Computed values

[r2SCAN meta-GGA] FeRh2Zn (P4/mmm, #123): magnetization M = 0.00 μB/atom
[r2SCAN meta-GGA] CuAuO2 (P6_3/mmc, #194): magnetization M = 0.42 μB/atom
[r2SCAN+U+rVV10] rhombohedral CrCl3 (R-3): magnetization M = 0.75 μB/atom [experimental value: saturation moment per atom 0.72 μB (in a saturating field, magnetometry)]
[r2SCAN+U] LiPuF4 (I4_1/a, #88): magnetization M = 0.00 μB/atom
[r2SCAN+U] Mn6OF11 (Cm, #8): magnetization M = 0.50 μB/atom
[r2SCAN meta-GGA] Y2Sc4Si3O2 (I4/mmm): magnetization M = 0.07 μB/atom
[r2SCAN+U] CaLaBiFeO6 (Pc): magnetization M = 0.41 μB/atom
[r2SCAN+U] Mn4B2S6O25 (P-3, #147): magnetization M = 0.00 μB/atom
[r2SCAN meta-GGA] RbGd2F7 (Cmmm): magnetization M = 0.00 μB/atom
[r2SCAN meta-GGA] Sc3Fe2RhGe3 (Amm2): magnetization M = 0.00 μB/atom
[r2SCAN meta-GGA] LiCeZr2N4 (Cmcm, #63): magnetization M = 0.00 μB/atom
[r2SCAN meta-GGA] Sc4Co2Ag (R-3m, #166): magnetization M = 0.00 μB/atom
[r2SCAN meta-GGA] K2NiFe(CN)6 (Fm-3m): magnetization M = 0.12 μB/atom
[r2SCAN meta-GGA] Hf3IrAl3Ge2 (P-62m, #189): magnetization M = 0.08 μB/atom
[r2SCAN meta-GGA] BaFe2Al3 (Cmcm, #63): magnetization M = 0.00 μB/atom
[r2SCAN meta-GGA] Cu3Cr4Te8 (Imm2, #44): magnetization M = 0.76 μB/atom
[r2SCAN+U+rVV10] Li3Tl3VCl8 (R-3m): magnetization M = 0.20 μB/atom
[r2SCAN meta-GGA] YTiZn4 (F-43m): magnetization M = 0.44 μB/atom
[r2SCAN meta-GGA] Li2MnSiSe4 (Pmn21): magnetization M = 0.00 μB/atom
[r2SCAN+rVV10] C14H10Cl4Fe2N8 (P2_1/c, #14): magnetization M = 0.00 μB/atom
[r2SCAN+U] Ba4Mn3AmO12 (R-3m): magnetization M = 0.00 μB/atom
[r2SCAN+U+rVV10] Tl2CuI2F2 (P-1, #2): magnetization M = 0.00 μB/atom
[r2SCAN meta-GGA] Tl2MnTi2S6 (C2/m, #12): magnetization M = 0.45 μB/atom
[r2SCAN+rVV10] CsAgOsBr6 (P312): magnetization M = 0.00 μB/atom
[r2SCAN meta-GGA] Cu6ZnFe2Sn3S12 (I-4, #82): magnetization M = 0.00 μB/atom
[r2SCAN+rVV10] Al2AmBr8 (P2/c, #13): magnetization M = 0.64 μB/atom
[r2SCAN meta-GGA] Pd7Pt4Ag (P-3m1): magnetization M = 0.27 μB/atom
[r2SCAN+U] Pu2O2Cl5 (Cmmm): magnetization M = 0.78 μB/atom
[r2SCAN+U] RbPu2Cl7 (Cmmm, #65): magnetization M = 0.00 μB/atom
[r2SCAN meta-GGA] Pa3NpN7 (Cmcm): magnetization M = 0.09 μB/atom
[r2SCAN meta-GGA] TaMo2Cr (P4mm): magnetization M = 0.00 μB/atom
[r2SCAN+rVV10] CsPuSeS (R3m, #160): magnetization M = 1.25 μB/atom